First-principles data

At the r2SCAN+rVV10 shifted to the HSE06 gap level, C$_{9}$H$_{7}$NO$_{4}$ [P2$_{1}$] shows a refractive index n (λ → ∞) of 1.89, an ε$_{inf}$ of 3.57, a n(589 nm) of 1.99, a long-wavelength birefringence of 0.518, a Δn(589 nm) of 0.625 and an Abbe number V$_{d}$ of 9.9.
According to r2SCAN+rVV10 shifted to the HSE06 gap, Sr2HgO2I2 [C2/m] has a refractive index n (λ → ∞) of 2.07, an ε$_{inf}$ of 4.27, a n(589 nm) of 2.13, a long-wavelength birefringence of 0.084, a Δn(589 nm) of 0.096 and an Abbe number V$_{d}$ of 24.
At the r2SCAN shifted to the HSE06 gap with spin–orbit coupling level, AcTeF [P$\bar{6}$m2] shows a refractive index n (λ → ∞) of 2.45, an ε$_{inf}$ of 6.02, a n(589 nm) of 2.62, a long-wavelength birefringence of 0.163, a Δn(589 nm) of 0.195 and a direct-transition absorption onset at α = 1 × 10⁴ cm⁻¹ of 1.70 eV.
At the r2SCAN shifted to the HSE06 gap level, SnNb(PO$_{4}$)$_{3}$ [R3c] shows a refractive index n (λ → ∞) of 1.70, an ε$_{inf}$ of 2.90, a n(589 nm) of 1.74, a long-wavelength birefringence of 0.011, a Δn(589 nm) of 0.013 and an Abbe number V$_{d}$ of 29.
At the r2SCAN+rVV10 shifted to the HSE06 gap level, NaP15 [P-1] shows a refractive index n (λ → ∞) of 2.94, an ε$_{inf}$ of 8.63, a n(589 nm) of 3.31, a long-wavelength birefringence of 0.341, a Δn(589 nm) of 0.512 and a direct-transition absorption onset at α = 1 × 10⁴ cm⁻¹ of 2.32 eV.
According to r2SCAN shifted to the HSE06 gap, PbNp$_{2}$O$_{8}$ [C2/m] has a refractive index n (λ → ∞) of 2.43, an ε$_{inf}$ of 5.90, a n(589 nm) of 2.73, a long-wavelength birefringence of 0.451, a Δn(589 nm) of 0.811 and a direct-transition absorption onset at α = 1 × 10⁴ cm⁻¹ of 2.35 eV.
At the r2SCAN shifted to the HSE06 gap level, Li5Pt2H9 [I4/mcm] shows a refractive index n (λ → ∞) of 2.25, an ε$_{inf}$ of 5.06, a n(589 nm) of 2.40, a long-wavelength birefringence of 0.141, a Δn(589 nm) of 0.218 and a direct-transition absorption onset at α = 1 × 10⁴ cm⁻¹ of 3.25 eV.
At the r2SCAN shifted to the HSE06 gap level, Sb$_{3}$O$_{4}$F [P2$_{1}$/c] shows a refractive index n (λ → ∞) of 2.03, an ε$_{inf}$ of 4.12, a n(589 nm) of 2.10, a long-wavelength birefringence of 0.052, a Δn(589 nm) of 0.062 and an Abbe number V$_{d}$ of 21.
According to r2SCAN+rVV10 shifted to the HSE06 gap, C$_{2}$H$_{8}$AuClN$_{4}$S$_{2}$ [C2/c] has a refractive index n (λ → ∞) of 1.92, an ε$_{inf}$ of 3.69, a n(589 nm) of 1.98, a long-wavelength birefringence of 0.281, a Δn(589 nm) of 0.321 and an Abbe number V$_{d}$ of 19.
According to r2SCAN shifted to the HSE06 gap, Rb2NiPd2S4 [Fmmm] has a refractive index n (λ → ∞) of 2.46, an ε$_{inf}$ of 6.05, a n(589 nm) of 2.79, a long-wavelength birefringence of 0.137, a Δn(589 nm) of 0.121 and a direct-transition absorption onset at α = 1 × 10⁴ cm⁻¹ of 2.38 eV.
According to r2SCAN+rVV10 shifted to the HSE06 gap, RbKPbBr$_{4}$ [I4mm] has a refractive index n (λ → ∞) of 1.88, an ε$_{inf}$ of 3.52, a n(589 nm) of 1.99, a long-wavelength birefringence of 0.075, a Δn(589 nm) of 0.150 and an Abbe number V$_{d}$ of 7.0.
According to r2SCAN shifted to the HSE06 gap, ZnTeO4 [Pnc2] has a refractive index n (λ → ∞) of 2.04, an ε$_{inf}$ of 4.16, a n(589 nm) of 2.11, a long-wavelength birefringence of 0.039, a Δn(589 nm) of 0.024 and a direct-transition absorption onset at α = 1 × 10⁴ cm⁻¹ of 3.00 eV.
At the r2SCAN+U shifted to the HSE06 gap level, Li$_{2}$Ni$_{2}$PtO$_{6}$ [C2/m] shows a refractive index n (λ → ∞) of 2.41, an ε$_{inf}$ of 5.80, a n(589 nm) of 2.79, a long-wavelength birefringence of 0.472, a Δn(589 nm) of 0.855 and a direct-transition absorption onset at α = 1 × 10⁴ cm⁻¹ of 1.99 eV.
As measured, Bi2O2Se (I4/mmm) has an electronic permittivity of 13.3 (single crystal, in the basal plane, infrared reflectivity fit). At the r2SCAN shifted to the HSE06 gap level, Bi2O2Se [I4/mmm] shows a refractive index n (λ → ∞) of 3.19, an ε$_{inf}$ of 10.2, a n(589 nm) of 3.83, a long-wavelength birefringence of 0.327, a Δn(589 nm) of 0.773 and a direct-transition absorption onset at α = 1 × 10⁴ cm⁻¹ of 2.15 eV.
According to r2SCAN+rVV10 shifted to the HSE06 gap, C$_{11}$H$_{9}$BrCl$_{2}$O$_{2}$ [P$\bar{1}$] has a refractive index n (λ → ∞) of 1.85, an ε$_{inf}$ of 3.42, a n(589 nm) of 1.93, a long-wavelength birefringence of 0.471, a Δn(589 nm) of 0.609 and an Abbe number V$_{d}$ of 11.
According to r2SCAN+rVV10 shifted to the HSE06 gap, C$_{12}$H$_{16}$N$_{2}$O$_{3}$ [P$\bar{1}$] has a refractive index n (λ → ∞) of 1.67, an ε$_{inf}$ of 2.80, a n(589 nm) of 1.70, a long-wavelength birefringence of 0.156, a Δn(589 nm) of 0.176 and an Abbe number V$_{d}$ of 35.